{"compound": "HfNbC2", "space_group": "P4/mmm", "method": "r²SCAN", "remark": "without LO-TO splitting", "highest-frequency Γ mode without LO–TO splitting [1/cm]": 615}
{"compound": "HfZrTiN3", "space_group": "P-6m2", "system": "biaxial ε∥ = -1%, (0001) plane", "method": "GGA-PBE", "lattice parameter along the a axis [angstrom]": 3.073, "unit cell dimension c [angstrom]": 16.14, "ρ [g/cm^3]": 9.047, "average nearest-neighbour interatomic distance [angstrom]": 2.212, "shortest Ti–neighbor distance in the first coordination shell [angstrom]": 2.178, "longest Ti bond length in the first coordination shell [angstrom]": 2.185}
{"compound": "Na2FeO3", "space_group": "Cmc21", "system": "biaxial ε∥ = +0.5%, (001) plane", "method": "revTPSS", "net magnetic moment μ [Bohr magnetons per atom]": 0.00}
{"compound": "Ba2YInSe5", "space_group": "Cmc21", "method": "r²SCAN", "hole effective mass (harmonic mean over directions) [m_0]": 0.528}
{"compound": "Bi2Sb2S3Se3", "space_group": "R3m", "system": "+1.5% [1-100] uniaxial strain", "method": "HSE03", "theoretical lowest direct bandgap [eV]": 0.574}
{"compound": "Ge4SSe3", "space_group": "Pm", "system": "-0.5% [001] uniaxial strain", "method": "rev-vdW-DF2", "remark": "doubtful", "hole effective mass (harmonic mean over directions) [m_0]": 0.483}
{"compound": "BiAsSe2Te", "system": "sheet, on the lattice of BiSbSe2Te", "method": "GGA-PBEsol", "remark": "doubtful", "CBM depth below vacuum [eV]": 5.09}
{"compound": "SbPO5", "space_group": "C2/c", "system": "+1.2% shear strain between [010] and [100]", "method": "LDA", "average nearest-neighbour interatomic distance [angstrom]": 1.644, "shortest Sb–neighbor distance in the first coordination shell [angstrom]": 1.916, "longest Sb bond length in the first coordination shell [angstrom]": 2.003}
{"compound": "Fe3PtPd4Ni4", "space_group": "Pmm2", "system": "applied [100]–[010] shear of +0.75%", "method": "GGA-PBE", "average nearest-neighbour interatomic distance [angstrom]": 2.581, "shortest Pd–neighbor distance in the first coordination shell [angstrom]": 2.632, "longest Pd bond length in the first coordination shell [angstrom]": 2.786}
{"compound": "BaCaCu2O4", "space_group": "Amm2", "system": "at a pressure of 4 GPa", "method": "WC", "theoretical energy band gap [eV]": 0.00}
{"compound": "Ag2NiSn", "space_group": "Fm-3m", "method": "GGA-PBE", "formation enthalpy [eV per atom]": 0.17}
{"compound": "PbSnO3 (lead metastannate)", "space_group": "P4mm", "system": "cell parameters taken from PbTiO3", "method": "GW (G0W0 from LDA)", "theoretical energy band gap [eV]": 3.56, "experiment": "unstrained PbSnO3 (Fd-3m): band gap = 2.8 eV (powder, UV-vis diffuse reflectance)"}
{"compound": "GeHfO4", "space_group": "F-43m", "method": "GGA-PBEsol", "total (electronic + ionic) dielectric constant": 4.0}
{"compound": "TaWSe4", "space_group": "Pmmn", "system": "+1% [001] uniaxial strain", "method": "PBE+D3(BJ)", "lattice parameter along the a axis [angstrom]": 3.346, "lattice parameter b [angstrom]": 12.65, "unit cell dimension c [angstrom]": 5.868, "ρ [g/cm^3]": 9.102, "average nearest-neighbour interatomic distance [angstrom]": 2.556, "shortest Se–neighbor distance in the first coordination shell [angstrom]": 2.551, "experiment": "unstrained W0.50Ta0.50Se2 (alloy, CdCl2 type, R-3m): density = 8.999 g/cm³ (powder, X-ray density)"}
{"compound": "In2Ga2SeTe3", "space_group": "Fmm2", "system": "biaxially strained by +2.4% in the (001) plane, cell otherwise fixed", "method": "PET-OMAD-S (machine-learned potential)", "remark": "without LO-TO splitting", "highest-frequency Γ mode without LO–TO splitting [1/cm]": 229}
{"compound": "WReO6", "space_group": "Pmma", "method": "MACE-MPA-0 (machine-learned potential)", "Voigt–Reuss–Hill shear modulus [GPa]": 114.0, "VRH Young's modulus [GPa]": 290.0}
{"compound": "WSi3O8", "space_group": "Pmm2", "method": "GGA-PBE", "mean atomic volume [Å^3/atom]": 8.9}
{"compound": "LuYOsMg", "space_group": "F-43m", "method": "GGA-PBE", "near-Fermi-level density of states (DOS, window half-width ≈ 0.2 eV) [states/eV per atom]": 0.618, "average band velocity magnitude at EF [10⁵ m/s]": 4.406}
{"compound": "ZrN", "space_group": "P63/mmc", "system": "-1% uniaxial strain along [0001]", "method": "GGA-PBEsol", "lattice parameter along the a axis [angstrom]": 3.176, "unit cell dimension c [angstrom]": 5.592, "ρ [g/cm^3]": 7.153, "average nearest-neighbour interatomic distance [angstrom]": 2.306, "shortest N–neighbor distance in the first coordination shell [angstrom]": 2.306, "longest N bond length in the first coordination shell [angstrom]": 2.306, "experiment": "unstrained ZrN (phase not stated): density = 7.09 g/cm³ (cubic)"}
{"compound": "Ge2In2STe4", "space_group": "Cm", "method": "PET-OMAD-S (machine-learned potential)", "lowest zone-center optical phonon frequency (negative if imaginary) [1/cm]": -144.9}
{"compound": "InGa2Al3N6", "space_group": "Pm", "method": "r²SCAN", "formation enthalpy [eV per atom]": -0.99}
{"compound": "GeSb2S4", "system": "two-dimensional structure", "method": "r²SCAN", "remark": "doubtful", "CBM depth below vacuum [eV]": 4.88}
{"compound": "Ca2TiRuO6", "space_group": "P4/mmm", "method": "GGA-PBEsol", "near-Fermi-level density of states (DOS, window half-width ≈ 0.2 eV) [states/eV per atom]": 0.340, "DOS spin polarization near EF [%]": 1.69}
{"compound": "GaAlNP", "space_group": "P-6m2", "method": "RPBE", "formation enthalpy [eV per atom]": 0.02}